[r2SCAN+SOC] BeTl2GeTe4 in I-42m, (001) surface, 13.1 Å film (remark: doubtful: it includes the strain energy of another functional's geometry): surface energy = 0.51 J/m2
[r2SCAN+D3(BJ)] AgSe2NbO7 in Cmcm: lattice constant a = 10.74 Å, lattice constant b = 7.776 Å, lattice constant c = 7.291 Å; vs expt.: a = 10.813, b = 7.792, c = 7.363 Å (293 K, diffraction, on the paper's own axes)
[DFT-HSE06] ZrAuGa in P63mc, (11-20) surface, 4.4 Å film: calculated band gap = 0.00 eV
[BLYP+D3] Sr2ZnO3 in Immm, P substituting for O (next to 1 Zn), 1 in 15 (remark: doubtful: it includes the strain energy of another functional's geometry): substitution energy = 5.52 eV
[vdW-DF3-opt2] scandium gallium nitride (Sc6GaN7) in I4/mmm, C_{N} defect (site 1 of 4), 7.14% C: calculated gap between filled and empty levels = 0.000 eV
[HSE06+D3(BJ)] ordered In0.625Ga0.375Se0.5S0.5 in P3m1, neutral V_{In} defect (site 1 of 5), 48-atom cell, from the pure elements (remark: doubtful: it includes the strain energy of another functional's geometry): defect formation energy = 3.09 eV
[r2SCAN+D3(BJ)-ATM] titanium tin oxide (Ti6Sn2O) in Fm-3m: density of states within about 0.4 eV of the Fermi level = 1.066 states/eV per atom
[OFR2] cesium silver niobium selenide (Cs2AgNbSe4) in Fddd, Sn_{Nb} defect, 1 in 4: net spin moment of the cell = 1.007 μB, largest spin moment on one atom = 0.080 μB
[DFT-PBEsol] Ti2CuAl intermetallic in P3m1, neutral V_{Al} defect (next to 6 Al, 3 Cu and 3 Ti), 32-atom cell, from the pure elements: defect formation energy = 2.34 eV
[DFT-PBEsol] cesium sodium titanium chloride (Cs2NaTiCl6) in Fm-3m, (110) surface, 14.6 Å film: density of states within about 0.2 eV of the Fermi level = 0.663 states/eV per atom, spin polarisation near the Fermi level = 100 %, largest spin moment on one atom = 0.936 μB
[MACE-MPA-0 (machine-learned potential)] Ta2Se in P4/nmm, W substituting for Ta (14-fold site), 1 in 16 (remark: doubtful: it includes the strain energy of another functional's geometry): substitution energy = 0.27 eV
[r2SCAN+rVV10] CuP2BiSe6 in R-3, atomically thin sheet, 1 layer (remark: doubtful): ionization energy = 5.97 eV
[r2SCAN+rVV10] ZrTiGeSi3 in C2221, neutral Si vacancy (10-fold site), 36-atom cell, from the pure elements (remark: doubtful: it includes the strain energy of another functional's geometry): defect formation energy = 1.67 eV
[DFT-PBEsol] ordered ZrPtSn0.5Si0.5 in R3m: elastic constant C44 = 62.77 GPa, Poisson's ratio (Hill average) = 0.311, longitudinal speed of sound in a polycrystal = 4.969 km/s, transverse speed of sound in a polycrystal = 2.603 km/s, elastic Debye temperature = 319.6 K
[DFT-HSE06] V3Ag2 in I4/mmm, Fe substituting for V (8-fold site), 1 in 15 (remark: doubtful: it includes the strain energy of another functional's geometry): substitution energy = 1.70 eV
[N12] vanadium(V) oxide in P21/c (remark: doubtful): hole mass (harmonic mean over directions) = 2.475 m_e